Computed values

Calculations on a 2D sheet of Cd₂AsI with DFT-HSE06 (remark: doubtful) yield an ionization energy of 4.59 eV.
With RPBE+D3, we obtain for Ga₄TeSe₃ (P3m1) (-1% biaxial strain parallel to (0001)) a volume of 26.6 Å³ per atom.
Calculations on NiCuAl (F4̄3m) (lattice parameters set to PtCuAl values) with DFT-r2SCAN yield a density of states within about 0.2 eV of the Fermi level of 0.520 states/eV per atom, a mean Fermi velocity of 6.746 10⁵ m/s and a largest spin moment on one atom of 0.000 μB.
Calculations on RuCo (C2/m) (+0.75% axial strain in the [010] direction) with MACE-MPA-0 (machine-learned potential) yield an energy relative to the unstrained cell of 0.670 meV/atom and a uniaxial stress, positive in tension of 2.299 GPa.
Calculations on CoCu (P6₃/mmc) with DFT-PBEsol yield a magnetic moment of 0.79 μB per atom.
Calculations on In₂AlAs₂Sb (P3m1) (under 3 GPa pressure) with DFT-PBEsol yield a volume of 27.1 Å³ per atom.
As measured, GaAlO3 (alloy, R-3c) has a band gap of 6.45 eV (film, XPS energy-loss onset). Calculations on GaAlO₃ (R3̄) with DFT-r2SCAN yield a computed band gap of 4.48 eV.
Calculations on a sheet of GeBiSbTe4 with DFT-PBE (remark: doubtful) yield an electron affinity of 4.67 eV.
Calculations on GeSiO₄ (Cmmm) (under biaxial strain of +3% in the (001) plane, other dimensions fixed) with DFT (LDA) yield a static dielectric constant of 15.2.
Calculations on W₄S₅Se₃ (Pm) (ordered Pm structure with 54% unlike-atom pairs) with r2SCAN0 yield a computed smallest direct gap of 2.647 eV.
With DFT (LDA), we obtain for Mg₂HgS₂Se (Cm) a formation energy of -1.02 eV per atom.
Calculations on Sn₂CdZnO₄ (P4/mmm) with SevenNet-0 (machine-learned potential) yield a shear modulus (Hill average) of 24.48 GPa, a Young's modulus (Hill average) of 68.71 GPa, an elastic constant C11 of 173.5 GPa, an elastic constant C12 of 103.7 GPa, an elastic constant C13 of 95.53 GPa and an elastic constant C33 of 140.7 GPa.
With DFT-r2SCAN, we obtain for InNbCS (R3m) a volume of 18.3 Å³ per atom.
In experiments on unstrained NiFe (alloy, Fm-3m), the saturation moment per atom is 1.64 μB (magnetic induction). With DFT-PBE, we obtain for L10 NiFe (P4/mmm) (+0.75% axial strain in the [001] direction) a magnetic moment of 1.64 μB per atom.
With DFT-PBEsol, we obtain for PbSrTi₂O₆ (P4mm) (lattice parameters set to BaSrTi₂O₆ values) (remark: doubtful) a hole mass (harmonic mean over directions) of 1.571 m_e.
With PW91, we obtain for LiAsCr4O8 (Imm2) a computed band gap of 0.99 eV.